| Compound | Symmetry | System | Functional | Result | experiment |
|---|---|---|---|---|---|
| Ag$_3$SeF$_2$ | P2$_1$/c | (10$\bar{2}$) surface plane, slab: large | the study of adsorption in HSE06+D4 (starting from r2SCAN+rVV10's structures) | adsorption energy E$_{ads}$ of CO calculated using HSE06 with the D4 dispersion correction -0.50 eV | - |
| Zn2TiO4 | C2/m | - | HSE06 hybrid DFT | mean atomic volume 11.6 A^3/atom | Zn2TiO4 (P4322): volume 10.81 Å³/atom (diffraction) |
| Hf7N8 | P-1 | (212) surface | the study of adsorption in HSE06 (starting from r2SCAN's structures) | adsorption energy E$_{ads}$ of H at the HSE06 level -0.41 eV | - |
| InFe$_2$O$_4$ | C2/m | - | r2SCAN meta-GGA | total magnetic moment per atom 0.00 μB/atom | - |